DFT results

When bulk Hf2SSe3 (alloy, P-3m1) is measured, the band gap is 1.35 eV (300 K, optical absorption edge).
Task: estimate the MS-PBEl result for an atomically thin sheet of monoclinic Hf₂SSe₃ in P2/m (1-layer slab).
Answer: computed minimum direct band gap 0.887 eV

Q: What does DFT-LDA give for the neutral point defect Inᵢ in monoclinic In₆NP₃As₂ in Pm (24-atom simulation cell)?
A: The computed occupied-unoccupied gap is 0.000 eV.